Formula; Symmetry; Functional; Remark; Enthalpy of formation [eV per atom]; observed
Ba3As2P; P-62m, No. 189; DFT (PBEsol); -; -1.07; -
CdZn5S4Te2; P3m1, No. 156; PBEsol+SOC; doubtful: it includes the strain energy of another functional's geometry; -0.57; -
Zn3Cu; Pmmm, No. 47; PET-OMAD-S (machine-learned potential); -; -0.07; Zn3Cu (phase not stated): formation enthalpy = -30.1 kJ/mol (298 K)
CSi5; C2/m, No. 12; revTPSS; doubtful: it includes the strain energy of another functional's geometry; 0.12; -
Y2TiNbGe2; P-4m2, No. 115; DFT (PBEsol); -; -0.74; -
Sc6In3PN2; C2/m, No. 12; vdW-DF2; doubtful: it includes the strain energy of another functional's geometry; -1.01; -
ScRh3; P63/mmc; AM05; -; -0.53; ScRh3 (Pm-3m): formation enthalpy = -206.8 kJ/mol (powder, direct synthesis calorimetry)
Ba3MgSe4; Pm-3m; DFT (r2SCAN); -; -1.95; -